First-principles data

monoclinic ZrNbO4 in P21/c, No. 14; DFT-HSE06; theoretical band gap: 1.1 eV
1T-Gd2CCl2 in P-3m1, No. 164; DFT-HSE06; theoretical band gap: 1.4 eV; vs measured: band gap 0.39 eV (layered trigonal MXene-type, powder, UV-vis-NIR diffuse reflectance)
monoclinic EuMoO4F in P21/c, No. 14; DFT-HSE06; theoretical band gap: 3.6 eV
triclinic Li3Ni2Co2O8 in P-1, No. 2; DFT-HSE06; theoretical band gap: 0.1 eV
K6PdF12 in R-3; DFT-HSE06; theoretical band gap: 0.0 eV
hexagonal Mg2RuSn in P63/mmc, No. 194; DFT-r2SCAN; theoretical band gap: 0.0 eV
orthorhombic SrAl2Ge2 in Pnma, No. 62; DFT-HSE06; theoretical band gap: 0.0 eV
hexagonal La3BeTiS7 in P63, No. 173; DFT-HSE06; theoretical band gap: 1.6 eV
monoclinic C7H8O4 in P21/c, No. 14; DFT-HSE06; theoretical band gap: 6.3 eV
Mn2O3(OH) in Pmc21; DFT-HSE06; theoretical band gap: 3.0 eV
monoclinic KBaNbSe4 in P21/m, No. 11; DFT-HSE06; theoretical band gap: 2.5 eV
triclinic C13H9BCl3N in P-1, No. 2; r²SCAN+rVV10; theoretical band gap: 1.9 eV
RaFeAtO6 in P312; DFT-HSE06; theoretical band gap: 1.9 eV
tetragonal Cs2TlCu2Br7 in I4/mmm, No. 139; DFT-HSE06; theoretical band gap: 0.0 eV
Sc4MgRh2Pd in R-3m; DFT-r2SCAN; theoretical band gap: 0.0 eV
triclinic CuRu2(P2O7)2 in P-1, No. 2; DFT-HSE06; theoretical band gap: 0.5 eV
GdTbCl6 in C2; DFT-HSE06 (remark: 4f levels left out); theoretical band gap: 5.7 eV
BaMn2AmO5 in P4/mmm; DFT-HSE06; theoretical band gap: 0.0 eV
rhombohedral Na3Li3MnBr8 in R-3m, No. 166; DFT-HSE06; theoretical band gap: 5.0 eV
PdF4 in Fdd2; GW (G0W0@r²SCAN); theoretical band gap: 3.4 eV
hexagonal Sr3NbN3 in P63/m, No. 176; DFT-HSE06; theoretical band gap: 1.4 eV
K3AgPu2S6 in C2/m; DFT-HSE06; theoretical band gap: 1.3 eV
trigonal Ba3P2 in P-3m1, No. 164; DFT-HSE06; theoretical band gap: 0.8 eV
triclinic HgAtF in P-1, No. 2; r²SCAN+rVV10; theoretical band gap: 0.7 eV